Computed values

revPBE+D3 predicts that lithium fluoride (LiF) (space group Fm-3m) has a formation energy from the elements of -3.00 eV per atom. In the lab, it shows a formation enthalpy of -147.45 kcal/mol (single crystal, 298.15 K).
r2SCAN-L gives potassium fluoride (KF) (space group Fm-3m) a TO phonon frequency at Γ of 192 cm⁻¹. Measurements on it find a zone-centre TO phonon of 190 cm⁻¹ (cubic).
PBE0 gives Ba2CoWO6 (space group Fm-3m) a magnetic moment of 0.30 μB/atom. When Ba2CoWO6 (Fm-3m) is measured, the saturation moment per atom is 0.21 μB (in a saturating field, 1.6 K, pulsed-field magnetization).
BEEF-vdW gives spinel disodium molybdate a computed band-gap energy of 4.32 eV. Experimentally, it has an optical gap of 4.57 eV (absorption edge from [F(R)hv]^2 plot, UV-Vis diffuse reflectance).
MACE-MPA-0 (a learned potential that was trained on PBE), at its own relaxed structure and not DFT's predicts that B20 MnSi (space group P213) has an average volume per atom of 11.8 Å³/atom. In experiments on it, the volume is 11.84 Å³/atom (diffraction).
r2SCAN0 predicts that BaGa4Se7 (space group Pc) has a computed minimum direct energy gap of 3.57 eV. As measured, it has a band gap of 2.64 eV.
MS2 gives delafossite copper(I) gallium oxide an average volume per atom of 10.9 Å³/atom. In the lab, CuGaO2 (R-3m) shows a volume of 11.32 Å³/atom (diffraction).
optB86b-vdW gives NaCaB5O6(OH)6·5H2O (space group P-1) an average volume per atom of 8.3 Å³/atom. In experiments on it, the volume is 8.61 Å³/atom (diffraction).
r²SCAN gives AlB2-type manganese diboride an atomization energy per atom of 5.54 eV per atom.
optB88-vdW predicts that powellite (calcium molybdenum oxide) (remark: without LO-TO splitting) has a highest Γ-point phonon frequency of 862 cm⁻¹. Measurements on CaMoO4 (I41/a) find a highest zone-centre phonon of 879 cm⁻¹ (spontaneous Raman).
BLYP gives zinc-blende copper monochloride a stiffness matrix element C33 of 48.7 GPa, a stiffness matrix element C44 of 17.8 GPa and a stiffness matrix element C66 of 17.8 GPa. As measured, it has a C44 of 13.6 GPa (nantokite).
HSE06 gives lithium azide (LiN3) (space group C2/m) a bulk modulus K of 35 GPa. As measured, it has a bulk modulus of 19.1 GPa (equation of state).
revPBE predicts that scheelite-type sodium metaperiodate (space group I41/a) (remark: of the electrons alone, at long wavelengths) has an optical refractive index of 1.67 and a birefringence of 0.0446. Measurements on it find a refractive index of 1.743 (H0_4, tetragonal, at 589 nm, along c).
LAK predicts that thallium tetrathiophosphate (Tl3PS4) (space group Pnma) has an average volume per atom of 29.7 Å³/atom. Experimentally, Tl3PS4 (Pnma) has a volume of 26.53 Å³/atom (diffraction).
r2SCANh predicts that Bi2MoO6 (space group P21/c) has an average volume per atom of 15.2 Å³/atom. As measured, Bi2MoO6 (Pca21) has a volume of 13.62 Å³/atom (diffraction).
SCAN predicts that EuGe2-type strontium digermanide has a cell parameter a of 4.113 Å and a unit-cell edge length c of 5.128 Å. In the lab, SrGe2 (P-3m1) shows a = 4.104, c = 5.165 Å (diffraction).
r2SCANh gives samarium monoaluminate perovskite a formation energy from the elements of -3.65 eV per atom. As measured, it has a formation enthalpy of -1790 kJ/mol (perovskite, 298 K).
r2SCAN+D4 gives Pd2MnSn (space group Fm-3m) a formation energy from the elements of -0.55 eV per atom.
MS2 gives olivine-type lithium nickel phosphate a formation energy from the elements of -2.06 eV per atom.
r2SCAN+rVV10 predicts that gamma′-tetrairon mononitride has a formation energy from the elements of -0.08 eV per atom. Experimentally, it has a formation enthalpy of -2.6 kcal/mol (298 K).
vdW-DF2 gives B2 TiOs (space group Pm-3m) an average volume per atom of 15.7 Å³/atom. Measurements on TiOs (Pm-3m) find a volume of 14.47 Å³/atom (diffraction).
optB86b-vdW predicts that Ni3P (space group I-4) has a formation energy from the elements of -0.45 eV per atom. When Ni3P (I-4) is measured, the formation enthalpy is -50.2 kcal/mol (298 K).
optB86b-vdW gives rock-salt rubidium iodide a cell parameter a of 7.305 Å. Measurements on it find a = 7.32 Å (rocksalt).
PBE+D3 predicts that elemental lead (Pb) (space group Fm-3m) has a longitudinal sound velocity of 2.35 km s⁻¹, a transverse speed of sound of 1.07 km s⁻¹ and a Debye characteristic temperature of 113 K. Experiment gives it a longitudinal speed of sound of 1960 m/s (bulk material), a transverse speed of sound of 700 m/s (rolled) and a Debye temperature of 88 K (fcc, 298 K).
PBE predicts that zinc-blende ZnS (space group F-43m) has a cell parameter a of 5.446 Å. In the lab, ZnS (F-43m) shows a = 5.409 Å (sphalerite (zinc blende)).
r2SCAN+D3 gives CeCu2Si2 (space group I4/mmm) (remark: in its own antiferromagnetic order) a magnetic moment of 0.00 μB/atom.
optB86b-vdW, under hydrostatic pressure gives scheelite-type barium molybdate(VI) a bulk modulus K of 63 GPa. In the lab, BaMoO4 (I41/a) shows a bulk modulus of 56 GPa (scheelite, high-pressure synchrotron powder X-ray diffraction).
G0W0@r2SCAN gives Tl2SnS3 (space group C2/m) (at the r2SCAN+rVV10 geometry) a computed minimum direct energy gap of 1.89 eV. Experimentally, it has a band gap of 1.44 eV (monoclinic).
MS2 gives Heusler Ni2NbGa a formation energy from the elements of -0.35 eV per atom.
PBEsol predicts that monoclinic NiP2 (space group C2/c) has a cell parameter a of 6.329 Å, a cell parameter along the b axis of 5.565 Å, a unit-cell edge length c of 5.576 Å and an angle β between lattice vectors a and c of 119.76 deg. Experimentally, it has a = 6.374, b = 5.616, c = 5.629 Å (single crystal, 100 K, single-crystal X-ray diffraction, on the paper's own axes).
r²SCAN gives L12 CoPt3 a Co spin magnetic moment ms of 2.30 Bohr magnetons and a Pt spin magnetic moment ms of 0.30 Bohr magnetons. Experiment gives it an ordered moment of 1.64 μB (for Co, polarized neutron diffraction) and an ordered moment of 0.26 μB (L1_2 ordered, for Pt, bulk, chemically ordered, polarized neutron scattering).
CAM-B3LYP predicts that chalcopyrite AgAlSe2 (space group I-42d) (on the r2SCAN structure) has a computed minimum direct energy gap of 4.94 eV. Measurements on AgAlSe2 (I-42d) find a band gap of 2.55 eV.